## ZrI$_{3}$ (Cmcm, no. 63)
r2SCAN+D4 results
volume: 38.9 Å³/atom
measured: ZrI3 (P63/mcm): volume 37.78 Å³/atom (diffraction)

## BaNb$_{2}$O$_{6}$ (Amm2, no. 38)
HSE06 results
calculated least direct gap: 3.97 eV
measured: BaNb2O6 (C2221): band gap 3.77 eV (powder, diffuse reflectance)

## Li$_{3}$MnCl$_{6}$ (C2/m, no. 12)
r2SCAN+U results
volume: 20.3 Å³/atom

## AgAsF6 (R-3)
r2SCAN results
density: 4.40 g/cm³
energy above competing phases: -117 meV/atom
cohesive energy: 3.46 eV/atom

## Rb$_{2}$HfOF$_{4}$ (Pnma, no. 62)
DD-r2SCANH with spin-orbit coupling results
excess of the least direct gap over the band gap by DD-r2SCANH: 0.00 eV

## Ba2Ce2Mg2N5 (P-3m1)
PBEsol results
volume: 16.4 Å³/atom

## VAlB3 (Cmcm)
r2SCAN results
volume: 8.6 Å³/atom

## YCu$_{3}$Ni$_{4}$O$_{12}$ (Im$\bar{3}$, no. 204)
r2SCAN results
formation energy: -1.30 eV/atom